Computed values

When Bi1 Tl1 in R-3m is calculated with DFT-LDA, the mean density of states in a window of roughly ±0.2 eV centred on E_F is 0.599 states/eV per atom. When an atomically thin sheet of Cr1 I3 (+3% biaxial strain in its plane) is calculated with WC, the ionization potential (IP) is 5.79 eV. We ran r2SCAN meta-GGA on an atomically thin sheet of S4 Sn1 Zr1 (+0.8% uniaxial strain in its plane, at right angles to a shortest lattice vector) and found that its softest optical mode frequency at q = 0 (negative if unstable) is 43.79 cm⁻¹. When Cl6 Cs2 Cu1 Ga1 in P-3m1 is calculated with DFT-LDA (remark: doubtful), the hole effective mass (harmonic mean over directions) is 6.668 m_0. We ran DFT (PBEsol) on N3 Nb1 Zr2 in Immm and found that its density ρ is 7.740 g/cc, its mean nearest-neighbor separation is 2.237 Å, its unit-cell parameter a is 3.181 Å, its lattice parameter b is 4.488 Å, its unit cell dimension c is 9.539 Å and its mean distance d_avg of the 6 nearest atoms from the Zr site is 2.247 Å. When Au3In2Pb in C2 is calculated with DFT (PBE), the theoretical bandgap energy is 0.00 eV. When an atomically thin sheet of Nb1 Se1 Te1 is calculated with DFT (PBE), the mean density of states in a window of roughly ±0.2 eV centred on E_F is 1.032 states/eV per atom and the average two-dimensional elastic modulus E_2D is 68.90 N/m. We ran rigid-ion Morse (force field) on Ba1 Ca1 O6 Ti2 in Imm2 (remark: doubtful) and found that its VRH shear modulus G is 95.23 GPa, its isotropic Young's modulus in the Voigt–Reuss–Hill (VRH) scheme is 240.3 GPa, its Poisson's ratio (Hill) is 0.262, its longitudinal sound velocity v_l (polycrystalline) is 7.651 km s⁻¹, its transverse wave speed c_T in a polycrystalline solid is 4.346 km s⁻¹ and its Debye temperature (elastic) is 625.6 K. We ran TPSS on C5 Nb1 Ta2 Ti2 in R3m (at 4.5 GPa) and found that its mean density of states in a window of roughly ±0.2 eV centred on E_F is 0.301 states/eV per atom. We ran PBE+D3(BJ) on Ge2 O8 Si1 Sn1 in Imm2 and found that its hole effective mass (harmonic mean over directions) is 1.334 m_0. When alpha-Zr (-3.6% biaxial strain in the (0001) plane) is calculated with DFT (PBEsol) (remark: without LO-TO splitting), the maximum zone-center phonon frequency (no LO-TO splitting) is 178 cm⁻¹. When Cl4 Ti1 in P2/c (-0.8% biaxial strain in the (001) plane) is calculated with PET-MAD-S 1.6+D3(BJ) (machine-learned potential), the strain energy per atom is 0.256 meV/atom and the average of the two in-plane principal stresses (tension taken as positive) is -0.212 GPa. When Cu1 O1 in P4_2/mmc is calculated with r2SCAN meta-GGA (remark: without LO-TO splitting), the maximum zone-center phonon frequency (no LO-TO splitting) is 542 cm⁻¹. Measurements on Cu1 O1 (monoclinic (tenorite), C2/c) find a highest zone-centre phonon of 625 cm⁻¹ (powder, 300 K, Raman spectroscopy). When O2 Se1 Sr1 V1 in P4/mmm is calculated with DFT-LDA (remark: without LO-TO splitting), the maximum zone-center phonon frequency (no LO-TO splitting) is 413 cm⁻¹. When Ge2 Si5 Sn5 in Pmm2 is calculated with PET-MAD-S 1.6 (machine-learned potential), the heat of formation is 0.12 eV per atom. When WMoN2 in P-3m1 is calculated with DFT (PBEsol), the atomic volume is 9.9 Å³/atom. We ran DFT (PBE) on C1 Ge1 Si2 in P3m1 (+2% biaxial strain in the (10-10) plane) (remark: doubtful) and found that its strain energy per atom is 7.291 meV/atom. We ran DFT-LDA on FeTaS4 in Cmmm and found that its mean density of states in a window of roughly ±0.4 eV centred on E_F is 0.693 states/eV per atom and its maximum spin magnetic moment on a single atom is 1.141 Bohr magnetons. When Ti3MoAl8 in Imm2 (-3% biaxial strain in the (001) plane) is calculated with r2SCAN meta-GGA, the atomic volume is 14.9 Å³/atom. When O3 Pb1 Zr1 in Amm2 (-3% biaxial strain in the (001) plane) is calculated with DFT (PBEsol), the theoretical E_g (direct) is 2.879 eV. When Mo1 N2 Ti1 in P6_3/mmc is calculated with PET-OMAD-S (machine-learned potential), the softest optical mode frequency at q = 0 (negative if unstable) is 118.4 cm⁻¹. We ran DFT (PBEsol) on FeSi-type RuSi and found that its atomic volume is 12.9 Å³/atom. We ran SevenNet-l3i5+D3(BJ) (machine-learned potential) on stannite-type Ag2ZnSnS4 (+5.4% shear strain between [110] and [001]) and found that its strain energy per atom is 4.055 meV/atom and its shear component of the stress tensor is 1.058 GPa. We ran r²SCAN+D3(BJ)-ATM on fluorite-type SrCl2 in Fm-3m (-2% biaxial strain in the (001) plane) and found that its atomic volume is 27.3 Å³/atom. Measurements on unstrained SrCl2 (Fm-3m) find a volume of 28.23 Å³/atom (diffraction).